lonsdaleite (C) (P63/mmc) by DFT (PBEsol) -> cell volume per atom 5.6 Å3/atom; vs observed: volume = 5.66 Å³/atom (diffraction)
trigonal Zn₂PI (No. 156) by PET-OMAD-S (machine-learned potential) -> cell volume per atom 25.0 Å3/atom